Calculated properties

Zn4Te3S (space group Cc), P1 order with 42% unlike pairs by Stillinger-Weber (force field) -> modulus of rigidity (Hill average) 28.30 GPa, Young's modulus E in the Hill approximation 75.46 GPa, maximum phonon frequency at Γ (simulation cell) 410.1 cm^-1, E − E(Cm ordering) -3.228 meV/atom, ν_H 0.333, polycrystalline longitudinal elastic wave velocity v_l 4.586 km s⁻¹
MnMoPAs (space group P3m1, trigonal) by MACE-MPA-0 (machine-learned potential) (remark: not the ground state) -> modulus of rigidity (Hill average) 100.4 GPa, Young's modulus E in the Hill approximation 248.7 GPa, second-order elastic constant C11 229.2 GPa, second-order elastic constant C12 93.11 GPa, second-order elastic constant C13 129.3 GPa, second-order elastic constant C33 289.9 GPa
Ru₆PdNiSi₄ (space group Pm, monoclinic) by MACE-MPA-0 (machine-learned potential) -> modulus of rigidity (Hill average) 83.44 GPa, Young's modulus E in the Hill approximation 225.5 GPa
Bi₂InGaO₆ (space group P6̄m2, hexagonal) by MACE-MPA-0 (machine-learned potential) -> modulus of rigidity (Hill average) 44.75 GPa, Young's modulus E in the Hill approximation 120.8 GPa, second-order elastic constant C11 174.7 GPa, second-order elastic constant C12 110.4 GPa, second-order elastic constant C13 113.1 GPa, second-order elastic constant C33 188.1 GPa
LaLuAl₂O₆ (space group P4/mmm, tetragonal) by SevenNet-l3i5 (machine-learned potential) -> modulus of rigidity (Hill average) 111.5 GPa, Young's modulus E in the Hill approximation 282.1 GPa, second-order elastic constant C11 316.1 GPa, second-order elastic constant C12 151.9 GPa, second-order elastic constant C13 134.7 GPa, second-order elastic constant C33 322.6 GPa
Na₂CaNI (space group P4/mmm, tetragonal) by GGA-PBE (remark: doubtful) -> modulus of rigidity (Hill average) 23.66 GPa, Young's modulus E in the Hill approximation 56.92 GPa, second-order elastic constant C11 48.72 GPa, second-order elastic constant C12 13.69 GPa, second-order elastic constant C13 18.35 GPa, second-order elastic constant C33 109.8 GPa
stannite Ag₂ZnSiS₄ by SevenNet-0 (machine-learned potential) -> modulus of rigidity (Hill average) 14.28 GPa, Young's modulus E in the Hill approximation 39.19 GPa, second-order elastic constant C11 61.81 GPa, second-order elastic constant C12 43.71 GPa, second-order elastic constant C13 44.30 GPa, second-order elastic constant C33 72.77 GPa
zinc-blende ZnSe (space group F-43m) by PET-MAD-S 1.6 (machine-learned potential) -> modulus of rigidity (Hill average) 29.85 GPa, Young's modulus E in the Hill approximation 76.94 GPa, second-order elastic constant C11 86.22 GPa, second-order elastic constant C12 47.93 GPa, second-order elastic constant C44 40.20 GPa; vs observed: shear modulus 29.1 GPa, Young's modulus 69 GPa, C11 85.9 GPa (298 K), C12 48.8 GPa (cubic, 293 K), C44 39.2 GPa (zinc blende)
TlInSe₂ (space group I4/mcm, tetragonal) by r²SCAN -> modulus of rigidity (Hill average) 14.11 GPa, Young's modulus E in the Hill approximation 36.29 GPa, second-order elastic constant C11 43.31 GPa, second-order elastic constant C12 16.85 GPa, second-order elastic constant C13 15.25 GPa; vs observed: C11 42.11 GPa (single crystal, ultrasonic pulse-echo overlap), C12 12.59 GPa (single crystal, ultrasonic pulse-echo overlap), C13 8.93 GPa (single crystal, ultrasonic pulse-echo overlap)
Li₅TiNAs₂ (space group P4/mmm, tetragonal) by MACE-MPA-0 (machine-learned potential) -> modulus of rigidity (Hill average) 36.69 GPa, Young's modulus E in the Hill approximation 87.73 GPa, second-order elastic constant C11 69.21 GPa, second-order elastic constant C12 21.94 GPa, second-order elastic constant C13 31.10 GPa, second-order elastic constant C33 160.8 GPa
Mg₃CdZn₂O₆ (space group Cm, monoclinic) by MACE-MPA-0 (machine-learned potential) -> modulus of rigidity (Hill average) 37.23 GPa, Young's modulus E in the Hill approximation 100.6 GPa
Ba3Zr2SnO9 (space group P-3m1) by rigid-ion Morse (force field) -> modulus of rigidity (Hill average) 98.56 GPa, Young's modulus E in the Hill approximation 247.8 GPa, second-order elastic constant C11 296.4 GPa, second-order elastic constant C12 101.5 GPa, second-order elastic constant C13 111.7 GPa, second-order elastic constant C33 286.7 GPa